DFT results

Calculations on CsMn(CN)3 in Fm-3m with r²SCAN yield a volume per atom of 15.9 Å3/atom. As measured, it has a volume of 18.64 Å³/atom (293 K, diffraction).